Formula & Space group & Case & lab value & Method & Remark & Result \\
\hline
tetragonal CaFeGa2Mg & No. 123 & - & - & PET-OMat-S (machine-learned potential) & not the ground state & single-crystal elastic constant C44 2.00 GPa; Poisson's ratio (Voigt–Reuss–Hill average) 0.343 \\
hexagonal Au2Ba & No. 191 & - & - & PBEsol & - & bulk modulus K 53 GPa \\
NiCuSn & Imma & at 4.5 GPa & - & r2SCAN+rVV10+SOC & - & density of states within about 0.2 eV of the Fermi energy 0.525 states/eV per atom \\
rhombohedral CdPbSSe & No. 160 & - & - & PBEsol & - & theoretical lowest direct bandgap 0.836 eV \\
hexagonal AlC2Cr2Ti & No. 194 & under uniaxial strain of -1% in the [0001] direction & - & HSE06 & - & density of states within about 0.4 eV of the Fermi energy 0.260 states/eV per atom; electron spin polarization in an energy window around EF 19.50 %; maximum site-projected spin moment 2.125 Bohr magnetons \\
η-AuSn4 & No. 68 & - & - & MS-B86bl & - & density of states within about 0.2 eV of the Fermi energy 0.431 states/eV per atom \\
tetragonal FePt3 & No. 139 & +0.75% (001) biaxial strain & unstrained FePt3 (Pm-3m): volume = 14.42 Å³/atom (diffraction) & EAM (force field) & - & V/N 13.9 Å3/atom \\
tetragonal CdPb2Te3 & No. 139 & - & - & PBEsol & without LO-TO splitting & maximum zone-center phonon frequency (no LO-TO splitting) 124 1/cm \\
monoclinic Ag2Mn & No. 12 & - & - & AM05 & doubtful: it includes the strain energy of another functional's geometry & formation energy 0.30 eV atom⁻¹ \\
monoclinic Ge2In4La3 & No. 12 & - & - & HSE06 & - & θD from elastic constants 259.8 K \\
tetragonal CaO4Ru & No. 141 & - & - & OFR2 & - & theoretical lowest direct bandgap 0.778 eV \\
monoclinic Bi4CsTe6 & No. 12 & - & volume = 36.49 Å³/atom (293 K, diffraction) & HSE06 & - & V/N 37.8 Å3/atom \\
trigonal HfSe10Sn4 & No. 164 & -0.75% (0001) biaxial strain & - & r2SCAN+D3(BJ) & - & theoretical bandgap energy 0.78 eV \\
cubic P & No. 205 & at 1.5 GPa & - & LDA & doubtful & density of states within about 0.4 eV of the Fermi energy 0.356 states/eV per atom \\
MgSnF6 & P312 & - & - & r²SCAN & - & formation energy -3.16 eV atom⁻¹ \\
monoclinic AlAs2Ga3N2 & No. 6 & +2% equibiaxial strain in (001), other strain components zero & - & r²SCAN & - & mean NN distance 2.066 Å; minimum distance from As to its nearest neighbors 2.392 Å; longest As bond length in the first coordination shell 2.470 Å \\
monoclinic Co4Rh3Ru & No. 8 & - & - & PET-OMat-S (machine-learned potential) & - & V/N 12.4 Å3/atom \\
monoclinic Pt3Se8W & No. 12 & - & - & r2SCAN+rVV10 & - & density of states within about 0.4 eV of the Fermi energy 0.345 states/eV per atom \\
CoAl2SO8 & Cmmm & -1.6% biaxial strain in the (001) plane & - & PBEsol & - & net magnetization 0.08 μB per atom \\
trigonal B4In2P3Sb3 & No. 156 & - & - & PBEsol & - & density of states within about 0.4 eV of the Fermi energy 0.208 states/eV per atom \\
monoclinic PSSe2Y4 & No. 10 & - & - & r²SCAN & - & density of states within about 0.2 eV of the Fermi energy 0.358 states/eV per atom \\
orthorhombic Au3PdSr4 & No. 25 & - & - & HSE06 & doubtful: it includes the strain energy of another functional's geometry & formation energy -0.72 eV atom⁻¹ \\
rhombohedral AlInMgO6Si & No. 146 & - & - & r²SCAN & - & hole effective mass (harmonic mean over directions) 2.086 mₑ \\
tetragonal B2Zr3 & No. 127 & - & - & HSE06 & - & formation energy -0.47 eV atom⁻¹ \\